Formula & Symmetry & System & Method & Remark & Result & measured \\
\hline
tetragonal MgSc$_2$Sn$_2$ & P4/mbm & - & r2SCAN & - & density of states within about 0.4 eV of the Fermi energy 0.451 states/eV per atom & - \\
ScHf6N8 & Fm-3m & neutral B interstitial, 60-atom cell, from the pure elements & r2SCAN+SOC & doubtful & defect formation energy 1.14 eV & - \\
tetragonal yttrium tetraboride & P4/mbm & - & r2SCAN & - & a-axis lattice constant 7.102 Å; c 4.018 Å & a = 7.111, c = 4.017 Å \\
MgAg2TeSe4 & Imma & neutral Se-on-Ag antisite (site 1 of 2), 32-atom cell & LAK & doubtful & density of states within about 0.4 eV of the Fermi energy 0.195 states/eV per atom & - \\
tetragonal Zr$_3$GeO$_8$ & I$\bar{4}$2m & neutral interstitial Li atom, 24-atom supercell & r2SCAN & - & max. displacement of host atoms 0.129 Å & - \\
pseudobrookite Ga$_2$TiO$_5$ & - & - & MACE-MPA-0 (machine-learned potential) & - & volume per atom 11.5 Å^3/atom & - \\
tetragonal La$_2$IrPt$_3$Ga$_4$ & P$\bar{4}$m2 & neutral interstitial H atom, 30-atom supercell & r2SCAN+rVV10 & - & density of states within about 0.4 eV of the Fermi energy 0.507 states/eV per atom & - \\
orthorhombic Ag$_2$S$_3$ & Fdd2 & (010) facet, 12.3 Å thin film & LDA & doubtful: it includes the strain energy of another functional's geometry & surface energy γ 0.30 J/m2 & - \\
trigonal Zr$_3$NbGa$_2$C$_2$ & P3m1 & (11$\bar{2}$0) facet, 4.9 Å thin film & PBEsol & - & E$_{vac}$ − E$_F$ 3.50 eV & - \\
CaAuZn3 & I4mm & (100) surface, 4.1 Å film & PBEsol & doubtful & density of states within about 0.2 eV of the Fermi energy 0.519 states/eV per atom & - \\
LaNi6Si4 & P-6m2 & In substituting for Si (9-fold site), 1 in 12 & PBEsol & - & density of states within about 0.4 eV of the Fermi energy 0.565 states/eV per atom & - \\
orthorhombic Ag$_2$ClBr & Fmm2 & (010) facet, 17.7 Å thin film & LAK & - & ionization potential (IP) 6.39 eV & - \\
CuAu-type NbIr & - & Al substituting for Nb, 6.25% Al-doped & r2SCAN+SOC & - & density of states within about 0.4 eV of the Fermi energy 0.784 states/eV per atom & - \\
tetragonal Mg$_2$Sc$_3$Hf & P4/mmm & Cu substituting for Mg, 1 out of 8 & r2SCAN & - & density of states within about 0.4 eV of the Fermi energy 0.982 states/eV per atom & - \\
IrAu8 & I4/mmm & (110) surface, 12.2 Å film & r2SCAN+SOC & - & E$_{vac}$ − E$_F$ 5.14 eV & - \\
rhombohedral Fe$_3$PtN & R$\bar{3}$m & O substituting for N, 1 out of 7 & r2SCAN & - & energy of substitution -1.09 eV & - \\
tetragonal Mg$_2$AgAlS$_4$ & I$\bar{4}$2m & (100) facet, 11.3 Å thin film & r2SCAN & - & ionization potential (IP) 6.49 eV & - \\
La2CuSi2 & C2/m & (010) surface, 8.4 Å film & HISS & - & theoretical VBM–CBM gap 0.00 eV & - \\
tetragonal CaPdNiP$_2$ & I$\bar{4}$m2 & (100) facet, 6.0 Å thin film & LDA & - & E$_{vac}$ − E$_F$ 4.20 eV & - \\
Fe$_4$Zn$_3$ & - & slab model of the (001) surface, parent-cubic {100} orientation, thickness of about 10 Å, with replacement of the outermost zinc by silver & LDA & - & E$_{vac}$ − E$_F$ 4.69 eV & - \\
monoclinic Mg$_4$Te$_3$S & Cm & - & r2SCAN & - & bulk modulus K 41 GPa & - \\
tetragonal Ir$_2$AgZn$_9$ & P4/mmm & Cd substituting for Zn (site 1 of 4), 1 out of 36 & r2SCAN+rVV10 & doubtful: it includes the strain energy of another functional's geometry & energy of substitution 0.25 eV & - \\
CaTi2O4-type ferrous chromite & - & neutral O vacancy (next to 3 Cr and 2 Fe), 42-atom simulation cell, with respect to the elemental phases & PBEsol & - & defect formation energy 3.70 eV & - \\
monoclinic cobalt diselenide & C2/m & - & HSE06 & - & theoretical VBM–CBM gap 0.00 eV & CoSe2 (phase not stated): band gap 0 eV (a metal, no gap) \\
monoclinic strontium tin oxide & P2$_1$/m & neutral interstitial H atom, 30-atom simulation cell, with respect to the elemental phases & r2SCAN & - & defect formation energy 0.66 eV & - \\
cubic K$_2$LiCrF$_6$ & Fm$\bar{3}$m & - & PBEsol+DMFT & - & max. long-lived d moment (PM state) 2.931 μ_B; max. d-shell μ$_{inst}$ 3.014 μ_B & - \\
monoclinic Mg$_8$Pt$_4$Pd$_2$ZnIn & P2/m & - & PBEsol & - & D$_{calc}$ 8.774 g cm⁻³; mean distance to the closest neighbouring atom 2.702 Å; a-axis lattice constant 7.801 Å; cell length b 4.494 Å; c 7.839 Å; lattice parameter β (conventional cell) 109.6 deg & - \\
NaBaHgBi & F-43m & neutral Na vacancy, 32-atom cell, from the pure elements & r2SCAN & - & defect formation energy 1.78 eV & - \\
VNiGa & P63/mmc & neutral Ga-on-Ni antisite, 36-atom cell & r2SCAN+rVV10 & - & density of states within about 0.4 eV of the Fermi energy 0.969 states/eV per atom & - \\
rhombohedral MgLa$_2$FeO$_6$ & R$\bar{3}$ & neutral O vacancy, 40-atom simulation cell, with respect to the elemental phases & HSE06 & doubtful: it includes the strain energy of another functional's geometry & defect formation energy 0.43 eV & - \\
KNa4I5 & Immm & - & HSE06 & - & a-axis lattice constant 4.653 Å; cell length b 6.692 Å; c 23.44 Å & - \\
Ag4Cu & Cmcm & (001) surface, 6.0 Å film & HSE06 & - & theoretical VBM–CBM gap 0.00 eV & - \\